BiPt2O4 (space group I4_1/a); PBE; calculated electronic band gap 0.0 eV
Bi2I3Cl3 (space group Fdd2); HSE06; calculated electronic band gap 3.4 eV
AgAuTe4 (space group P2/c); PBE; calculated electronic band gap 0.0 eV; vs measured: band gap = 0 eV (metallic, no gap)
MgAl2S4 (space group I-4); HSE06; calculated electronic band gap 4.5 eV; vs measured: MgAl2S4 (Pnma): band gap = 4.33 eV (single crystal, 13 K, optical absorption)
Rb2TeS2 (space group C2/c); HSE06; calculated electronic band gap 1.9 eV
Hf2Ni2Hg (space group Cmmm); r2SCAN; calculated electronic band gap 0.0 eV
La7Ni3 (space group P63mc); PBE; calculated electronic band gap 0.0 eV; vs measured: band gap = 0 eV (hexagonal, a metal, no gap)
GdH3 (space group Fm-3m); r2SCAN; calculated electronic band gap 0.0 eV; vs measured: GdH3 (P-3c1): optical gap = 2.55 eV (at an unstated temperature, by optical transmission, on a film)